Calculated properties

TiAg2Au [I4/mmm] | HSEsol | calculated bandgap energy: 0.00 eV
TaTe2H [R3m] | DSH | calculated bandgap energy: 1.83 eV
ZnBi2SnO6 [R3] | GW (G0W0@PBEsol) | calculated bandgap energy: 4.06 eV
AlIn3O4F4 [P3m1] | HISS+SOC | calculated bandgap energy: 4.53 eV
Ba2Ca2P2O [I4/mmm], on the lattice of Ba2Sr2P2O | mBEEF | calculated bandgap energy: 1.34 eV
NbAl [Cm] | DFT-PBEsol | calculated bandgap energy: 0.00 eV
MgPb2As2 [C2/m] | DFT-HSE06 | calculated bandgap energy: 0.00 eV
CaAl2S4 [I422] | DFT-r2SCAN | calculated bandgap energy: 4.03 eV; vs experimental value: CaAl2S4 (Fddd): band gap 4.83 eV (single crystal, 13 K, optical absorption)